Calculated properties

According to r²SCAN, neutral antisite Mo on the Li sublattice (Mo(Li)) in Li2MoOF5 [Cm, no. 8] (periodic cell with 27 atoms) (remark: doubtful: differences from other cells or methods may come from unequal k-meshes, smearings or other settings) has a maximum local spin moment of 1.695 μ_B.

At the HISS level, a (0 1 0) slab of La2NiRuO6 [P21/c, no. 14] (film 5.6 angstroms in thickness) (remark: doubtful: the run may have ended in a false, metastable or unconverged electronic or spin state) shows a maximum local spin moment of 1.712 μ_B.

According to optB86b-vdW, NiB2O4 [C2/c] (remark: not the ground state) has a maximum local spin moment of 1.594 μ_B.

Experimentally, NpIn3 (Pm-3m) has an ordered moment of 1.5 μB (for Np, 4 K, Mössbauer spectroscopy). According to SOGGA11, NpIn3 [Pm-3m] has a maximum local spin moment of 3.954 μ_B.

According to r²SCAN, Cd4MnSe4Te [I-4, no. 82] has a maximum local spin moment of 4.453 μ_B.

According to LDA, CuSO3 [C2/m, no. 12] has a maximum local spin moment of 0.471 μ_B.

At the PBEsol+SOC level, a 2D sheet of InCrS3 shows a maximum local spin moment of 2.916 μ_B and a maximum on-site orbital magnetic moment (absolute value) of 0.024 μ_B.

According to r2SCAN+rVV10, the (001) surface of Mn2CuAs2O8 [P-1] (6.2 Å film) has a maximum local spin moment of 4.218 μ_B.

At the r²SCAN level, SmRhO3 [Pnma] shows a maximum local spin moment of 4.878 μ_B.

At the r²SCAN level, W substituting for In in In2Si2O7 [C2/m] (1 in 6) (remark: doubtful: two programs disagree under PBEsol) shows a maximum local spin moment of 1.674 μ_B.

According to HISS, a Si atom occupying an As lattice site (Si(As)) in In6N2P3As [Cm, no. 8] (1 of 4 replaced) has a maximum local spin moment of 0.233 μ_B.

According to r2SCAN+D3(BJ)-ATM, Zn substituting for In in delafossite AgInO2 [R-3m] (1 in 7) has a maximum local spin moment of 0.072 μ_B.

According to r2SCAN+D3(BJ)-ATM, CuTi2O5 [C2/c, no. 15] has a maximum local spin moment of 0.660 μ_B.

At the r2SCAN+rVV10 level, V2MnBr6 [C2/m] (remark: not the ground state) shows a maximum local spin moment of 4.618 μ_B.

At the r²SCAN level, a thin film exposing the (110) face of VMnAl2 (ca. 12 Å thick) (remark: doubtful) shows a maximum local spin moment of 3.364 μ_B.

At the GGA-PBEsol level, Rb2NiBi2 [Cmcm, no. 63] shows a maximum local spin moment of 0.076 μ_B.

According to GGA-PBEsol, GdBi2O4Cl [P4/mmm, no. 123] has a maximum local spin moment of 6.819 μ_B.

At the HSE12 level, a (001) film of MnBiSe2Br (about 13 Å thick) (remark: not the ground state) shows a maximum local spin moment of 4.577 μ_B.

According to optB86b-vdW+U+SOC, a 2D sheet of U4O8BrCl3 has a maximum local spin moment of 0.831 μ_B and a maximum on-site orbital magnetic moment (absolute value) of 1.804 μ_B.

According to HSE, a (1 0 0) slab of H2V2O5 [C2/m, no. 12] (film 11.9 angstroms in thickness) has a maximum local spin moment of 0.985 μ_B.

At the r2SCAN+rVV10 level, double perovskite Ca2FeSbO6 (remark: not the ground state) shows a maximum local spin moment of 4.072 μ_B.

At the rVV10 level, MnSb2S4 [P-1, no. 2] (remark: not the ground state) shows a maximum local spin moment of 4.289 μ_B.

According to r²SCAN, inverse Heusler Mn2CoAl [F-43m, no. 216] has a maximum local spin moment of 3.462 μ_B.

According to HSE12, Ba2FeNbO6 [P4/mmm, no. 123] (remark: not the ground state) has a maximum local spin moment of 4.217 μ_B.